* orthorhombic LiC [Immm, #71], +3% biaxial strain in the (010) plane: PBEsol+D3(BJ) electron band mass 0.57 mₑ
* trigonal AlGaSb2 [P3m1, #156], +1.5% uniaxial strain along [1-100]: PET-OMat-S+D3(BJ) (machine-learned potential) volume per atom 29 A^3/atom
* TaMo2ReS8 [Pmm2], +2% biaxial strain in the (010) plane, other dimensions held: DFT-LDA (remark: doubtful) electron band mass 1.03 mₑ
* hexagonal Y2OTe2 [P-6m2, #187], +2% uniaxial strain along [0001]: AM05 calculated smallest direct gap 0.529 eV
* rhombohedral VInO3 [R3c, #161], -2.4% uniaxial strain along [0001]: LAK electronic DOS in a window of about ±0.2 eV centered on the Fermi energy 0.111 states/eV per atom, DOS spin polarization near E_F 99.52 %, max. atomic spin moment m_s 1.831 Bohr magnetons
* NbSe2, freestanding sheet: GGA-PBE a 3.473 angstrom, nearest-neighbor distance averaged over all atoms 2.615 angstrom, geometric thickness (center to center of the outermost atoms) 3.357 angstrom
* rhombohedral Ga2InYO6 [R3, #146]: GGA-PBEsol (remark: doubtful) m_h* (harmonic average over directions) 3.056 mₑ
* trigonal Zn2AuFe3 [P-3m1, #164]: DFT-LDA net magnetic moment μ 1.1 μB per atom
* orthorhombic WNbO5 [Amm2, #38], +2.4% biaxial strain in the (001) plane, other dimensions held: DFT-LDA electronic DOS in a window of about ±0.2 eV centered on the Fermi energy 0.485 states/eV per atom
* rhombohedral GaAs [R-3m, #166]: r2SCAN meta-GGA volume per atom 23 A^3/atom; vs lab value: GaAs (F-43m): volume 22.59 Å³/atom (diffraction)
* monoclinic Sn4S7Se [Cm, #8], -1% uniaxial strain along [001]: DFT-LDA calculated band gap 0.7 eV
* MgNi2O3 [P-3m1], -3% biaxial strain in the (0001) plane, other dimensions held: GGA-PBEsol (remark: doubtful: the gap is so narrow that the bands may be inverted) electron band mass 1.05 mₑ